Computed values

According to DFT (PBEsol), NiSi (space group P63/mmc) (started as wurtzite) has a volume of 15.0 Å³/atom. When NiSi (Pnma) is measured, the volume is 12.15 Å³/atom (diffraction).